Computed values

## ZnO in F-43m
PBE results
remark: without LO-TO splitting
maximum zone-center phonon frequency (no LO-TO splitting): 357 1/cm
measured: ZnO (P63mc): highest zone-centre phonon = 552 cm⁻¹ (the silent B1 mode, at 10 K, by inelastic neutron scattering, on a single crystal)